First-principles data

Fe1 Ni1 (No. 166) | PBEsol | volume: 10.8 Å3/atom; vs measured: Fe1 Ni1 (P4/mmm): volume = 11.49 Å³/atom (diffraction)
wurtzite aluminum nitride | r2SCAN+D4 | volume: 10.3 Å3/atom; vs measured: volume = 10.43 Å³/atom (diffraction)
In2 N5 Y3 (No. 71) | MACE-MPA-0 (machine-learned potential) | volume: 14.1 Å3/atom
ordered In$_{0.75}$Ga$_{0.25}$Sb (No. 215) | SevenNet-l3i5 (machine-learned potential) | volume: 34.9 Å3/atom
zinc-blende aluminum phosphide | r2SCAN+rVV10 | volume: 20.4 Å3/atom
Au1 Pt1 (No. 123) | EAM (force field) | volume: 17.0 Å3/atom
N5 Nb4 (No. 87) | PBEsol | volume: 11.0 Å3/atom; vs measured: volume = 11.28 Å³/atom (diffraction)
spinel cadmium cobaltite | PET-OMat-S (machine-learned potential) | volume: 10.7 Å3/atom
ordered NiGe$_{0.5}$Si$_{0.5}$ (No. 4) | PET-OMat-S (machine-learned potential) | volume: 12.3 Å3/atom
Al1 Co1 (No. 123) | r2SCAN | volume: 11.2 Å3/atom
Al4PAs3 (I-42m) | PBEsol | volume: 22.3 Å3/atom
Sb4Se3Te3 (Cm) | PBE+D3(BJ) | volume: 28.8 Å3/atom
TaGeSi (P3212) | PBEsol | volume: 15.1 Å3/atom
Mo1 Pb2 (No. 181) | MACE-MPA-0 (machine-learned potential) | volume: 22.6 Å3/atom
HfTiSe4 (C2/m) | rVV10 | volume: 24.2 Å3/atom
C1 Cr2 N1 Nb2 (No. 99) | PET-OMat-S (machine-learned potential) | volume: 11.6 Å3/atom